| compound | space group | case | functional | remark | calculated band gap [eV] | experiment |
|---|---|---|---|---|---|---|
| Y$_2$SbTe | #123 | (110) surface, film thickness 15.3 Å | HISS+SOC | - | 0.00 | - |
| Ni-Cu compound NiCu | #141 | (001) surface, film thickness 15.7 Å | PBEsol | - | 0.00 | - |
| Ag-In compound AgIn$_5$ | #123 | - | HSE06 | - | 0.00 | - |
| SrPd$_2$P$_4$ (strontium palladium phosphide) | #139 | - | HISS | - | 0.00 | - |
| ZrTiTe$_3$ (zirconium titanium telluride) | #11 | (010) surface, film thickness 9.5 Å | vdW-DF3-opt2 | - | 0.00 | - |
| VPd5 | Cmmm | (010) surface, 11.4 Å film | HSE06 | - | 0.00 | - |
| Sc-Ti-Co compound ScTiCo$_2$ | - | (110) surface slab, thickness ≈ 8 Å, Mg substituted for the outermost Sc | HSE06 | - | 0.00 | - |
| Ti$_3$Se$_4$ (titanium selenide) | #12 | (110) surface, film thickness 13.3 Å | HISS | - | 0.00 | bulk Ti3Se4 (C2/m): band gap 0 eV (metallic, no gap) |
| FrAgSnCl$_4$F$_2$ | #5 | - | HISS | - | 4.76 | - |
| LiInF$_3$ (lithium indium fluoride) | - | (001) surface slab, about 13 Å thick, orientation given in the ordered crystal's axes, with aluminum in place of the outermost indium | HISS+SOC | - | 0.00 | - |
| In$_2$SbSe | #123 | - | HSE06 | - | 0.00 | - |
| Ni-Zn compound NiZn$_{13}$ | #12 | (100) surface, film thickness 10.4 Å | PBEsol | - | 0.00 | - |
| Sn$_3$AsTe$_2$ | - | (110) surface slab, about 12 Å thick, orientation given in the ordered crystal's axes, with titanium in place of the outermost tin | HSE12s | - | 0.00 | - |
| Ti-Mo-Pd compound Ti$_2$MoPd | #225 | (110) surface, film thickness 4.4 Å | HSE12s | - | 0.00 | - |
| Nb-Mn-Ru compound Nb$_5$Mn$_4$Ru | #123 | - | WC | - | 0.00 | - |
| Au-Ag compound Au$_4$Ag | #12 | (110) surface, film thickness 6.9 Å | r2SCAN | - | 0.00 | - |
| Ca$_2$MgO$_3$ (calcium magnesium oxide) | #71 | (001) surface, film thickness 9.8 Å | HSEsol | - | 3.22 | - |
| Ti-Al-Pb compound Ti$_5$AlPb$_2$ | #140 | - | HSE06 | - | 0.00 | - |
| ordered CuIn$_{0.5}$Al$_{0.5}$Te$_2$ | #121 | (100) surface, film thickness 12.2 Å | HSE06 | - | 1.39 | - |
| Hf$_6$CuTe$_2$ (hafnium copper telluride) | #189 | - | HSE06 | - | 0.00 | - |
| Al$_2$Te$_5$ (aluminum telluride) | #12 | ultrathin sheet, 3 monolayers | HISS+SOC | - | 1.68 | - |
| Ag$_3$VSe$_4$ (silver vanadium selenide) | #215 | - | TPSSh | - | 1.32 | - |
| Au$_4$In$_2$SnSb (gold indium tin antimonide) | #25 | - | r2SCAN+D3(BJ)-ATM | - | 0.00 | - |
| Sc2BiO2 | I4/mmm | (101) surface, 10.5 Å film | r2SCAN | - | 0.00 | - |
| Hf-Ti-Mo-Ni compound HfTiMoNi | #99 | (110) surface, film thickness 4.5 Å | HISS+SOC | - | 0.00 | - |
| InGaB$_2$As$_3$Sb | #1 | - | r2SCAN | - | 0.00 | - |
| Y-Cu-Ga compound Y$_2$Cu$_3$Ga$_2$ | #12 | - | r2SCAN+SOC | - | 0.00 | - |
| LiYI$_4$ (lithium yttrium iodide) | #10 | - | HSE06+D3 | - | 3.20 | - |
| potassium silver trifluoride | #62 | - | HISS | - | 0.00 | - |
| Nb-Ni compound Nb$_2$Ni | #129 | - | HSE06 | - | 0.00 | - |
| ordered Zn$_{0.625}$Hg$_{0.375}$Se$_{0.5}$Te$_{0.5}$ | #8 | - | B1WC | - | 0.54 | - |
| Ba$_2$PoMnO$_6$ | #225 | (110) surface, film thickness 5.8 Å | HSE12 | not the ground state | 3.50 | - |